Computed values

DFT (PBEsol) predicts that SnHfO4 [No. 113] has a C13 of 154.0 GPa, a C33 of 411.2 GPa, a C44 of 97.53 GPa, an isotropic aggregate V_S of 3.421 km/s and a Debye temperature from elastic constants of 492.9 K.
DFT (PBEsol) gives alpha-Ti a C13 of 83.21 GPa, a C33 of 199.4 GPa, a C44 of 41.60 GPa, a ν_H of 0.333, a polycrystalline P-wave velocity of 6.143 km/s and an isotropic aggregate V_S of 3.072 km/s. Experiment gives it a C13 of 69 GPa (α, hexagonal close-packed, single crystal, 298 K, adiabatic), a C33 of 180.7 GPa (hcp, single crystal, 298 K), a C44 of 46.7 GPa (hcp, single crystal, 298 K), a Poisson's ratio of 0.34 (>99% purity), a longitudinal speed of sound of 6.1 km/s (isotropic) and a transverse speed of sound of 3.1 km/s (isotropic).
DFT (PBEsol) predicts that ScAlN2 [No. 123] has a C13 of 133.1 GPa, a C33 of 404.6 GPa and a C44 of 202.2 GPa.
rVV10 predicts that W3MoSe8 [No. 187] has a C13 of 14.05 GPa, a C33 of 55.74 GPa, a C44 of 14.30 GPa and a ν_H of 0.233.
revPBE predicts that In2AsSb [No. 115] (remark: doubtful) has a C13 of 28.67 GPa, a C33 of 58.08 GPa and a C44 of 26.51 GPa.
PBE+D3(BJ) predicts that In2SeS [No. 160] has a C13 of 13.27 GPa, a C33 of 35.29 GPa and a C44 of 10.88 GPa.
DFT (PBE) gives L10 PtHg a C13 of 130.7 GPa, a C33 of 185.2 GPa, a C44 of 37.49 GPa, a ν_H of 0.395, a polycrystalline P-wave velocity of 3.261 km/s and an isotropic aggregate V_S of 1.361 km/s.
r2SCAN meta-GGA predicts that ZnSnO3 [R32] has a C13 of 114.6 GPa, a C33 of 268.9 GPa, a C44 of 57.84 GPa, a ν_H of 0.347, a polycrystalline P-wave velocity of 6.203 km/s and an isotropic aggregate V_S of 3.001 km/s.
DFT (PBE) predicts that TiSiC2 [No. 186] has a C13 of 117.6 GPa, a C33 of 254.5 GPa, a C44 of 54.15 GPa, a ν_H of 0.309, a polycrystalline P-wave velocity of 8.956 km/s and an isotropic aggregate V_S of 4.706 km/s.
DFT-LDA gives SiSSe [No. 156] a C13 of 11.19 GPa, a C33 of 37.01 GPa, a C44 of 12.60 GPa and a ν_H of 0.215.
r²SCAN+rVV10 predicts that PbCdI4 [No. 166] has a C13 of 8.82 GPa, a C33 of 21.58 GPa, a C44 of 5.70 GPa and a ν_H of 0.299.
rev-vdW-DF2 predicts that Al2SeS [P-6m2] has a C13 of 10.28 GPa, a C33 of 37.09 GPa and a C44 of 9.68 GPa.
WC predicts that PdMg [No. 123] has a C13 of 97.26 GPa, a C33 of 115.1 GPa, a C44 of 69.09 GPa, a ν_H of 0.343, a polycrystalline P-wave velocity of 4.684 km/s and an isotropic aggregate V_S of 2.288 km/s.
DFT (PBEsol) predicts that NiCuAl2 [No. 123] has a C13 of 133.4 GPa, a C33 of 182.8 GPa, a C44 of 118.0 GPa, a ν_H of 0.304, a polycrystalline P-wave velocity of 6.402 km/s and an isotropic aggregate V_S of 3.399 km/s.
DFT (PBEsol) gives Al3PAs2 [No. 156] a C13 of 40.67 GPa, a C33 of 149.1 GPa, a C44 of 36.55 GPa, a ν_H of 0.271, an empirical Vickers hardness estimate of 6.274 GPa and a polycrystalline P-wave velocity of 6.339 km/s.
DFT-LDA predicts that PbCdS2 [No. 123] has a C13 of 28.39 GPa, a C33 of 164.8 GPa and a C44 of 22.34 GPa.
DFT (PBE) predicts that TaP [No. 187] has a C13 of 157.3 GPa, a C33 of 420.0 GPa and a C44 of 198.3 GPa.
DFT (PBE) predicts that Sr2ZrRuO6 [No. 123] has a C13 of 84.99 GPa, a C33 of 314.8 GPa and a C44 of 67.08 GPa.
DFT (PBEsol) predicts that GaBN2 [No. 160] has a C13 of 113.1 GPa, a C33 of 660.7 GPa, a C44 of 132.2 GPa, a ν_H of 0.269, an empirical Vickers hardness estimate of 20.29 GPa and a polycrystalline P-wave velocity of 8.983 km/s.
GFN1-xTB (tight binding) predicts that WMo3S8 [No. 187] (remark: doubtful: it relaxed to a cell whose proportions differ from the given one's by over 8%) has a C13 of 12.27 GPa, a C33 of 82.77 GPa, a C44 of 7.83 GPa and a ν_H of 0.291.
WC predicts that CaPbF4 [No. 166] has a C13 of 70.68 GPa, a C33 of 134.1 GPa, a C44 of 33.43 GPa, a ν_H of 0.356, a polycrystalline P-wave velocity of 4.555 km/s and an isotropic aggregate V_S of 2.156 km/s.
optB88-vdW predicts that ZnSiN2 [No. 166] has a C13 of 70.26 GPa, a C33 of 447.4 GPa, a C44 of 57.15 GPa, a ν_H of 0.270, a polycrystalline P-wave velocity of 8.108 km/s and an isotropic aggregate V_S of 4.550 km/s.
DFT (PBEsol) gives B3BiAsSb [No. 156] a C13 of 36.54 GPa, a C33 of 248.4 GPa, a C44 of 75.44 GPa, a ν_H of 0.183, a polycrystalline P-wave velocity of 5.545 km/s and an isotropic aggregate V_S of 3.455 km/s.
DFT-LDA gives Pb2SnI6 [No. 164] a C13 of 20.23 GPa, a C33 of 36.76 GPa, a C44 of 15.33 GPa and a ν_H of 0.315.
DFT (PBEsol) gives ScI3O9 [No. 173] a C13 of 22.87 GPa, a C33 of 29.45 GPa, a C44 of 20.73 GPa, a ν_H of 0.261, a polycrystalline P-wave velocity of 3.398 km/s and an isotropic aggregate V_S of 1.932 km/s.
DFT (PBE) predicts that InBPSb [No. 160] has a C13 of 30.58 GPa, a C33 of 169.3 GPa, a C44 of 35.88 GPa, a ν_H of 0.235, an empirical Vickers hardness estimate of 6.699 GPa and a polycrystalline P-wave velocity of 4.978 km/s.
DFT (PBEsol) predicts that TiWC [No. 156] has a C13 of 134.0 GPa, a C33 of 484.3 GPa, a C44 of 103.0 GPa, a polarization-averaged intraband plasma energy of 1.716 eV, an unscreened plasma energy in the basal plane of 1.601 eV and an intraband plasma frequency ω_p (E ∥ c) of 1.924 eV.
DFT (PBEsol) gives TaVC2 [No. 123] (in the unit cell of TaNbC2) a C13 of 81.17 GPa, a C33 of 496.5 GPa and a C44 of 163.8 GPa.
DFT (PBEsol) gives ScGaY2N4 [No. 111] a C13 of 123.4 GPa, a C33 of 132.8 GPa, a C44 of 50.17 GPa, a ν_H of 0.387, a polycrystalline P-wave velocity of 6.057 km/s and an isotropic aggregate V_S of 2.604 km/s.
PBE+D3(BJ) predicts that HgZnS2 [P3m1] has a C13 of 50.34 GPa, a C33 of 122.7 GPa and a C44 of 17.35 GPa.
DFT (PBE) gives BaNbAsO6 [P312] a C13 of 47.31 GPa, a C33 of 107.5 GPa, a C44 of 30.87 GPa, a ν_H of 0.321, a polycrystalline P-wave velocity of 5.415 km/s and an isotropic aggregate V_S of 2.780 km/s.
DFT (PBEsol) gives hcp Mg [No. 194] a C13 of 21.65 GPa, a C33 of 69.35 GPa, a C44 of 19.07 GPa, a polarization-averaged intraband plasma energy of 7.723 eV, an unscreened plasma energy in the basal plane of 7.531 eV and an intraband plasma frequency ω_p (E ∥ c) of 8.093 eV. In the lab, it shows a C13 of 21.4 GPa (hexagonal, single crystal, 298 K), a C33 of 61.7 GPa (hexagonal, single crystal, 293 K, ultrasonic) and a C44 of 16.4 GPa (experimental value quoted from the AIP Handbook).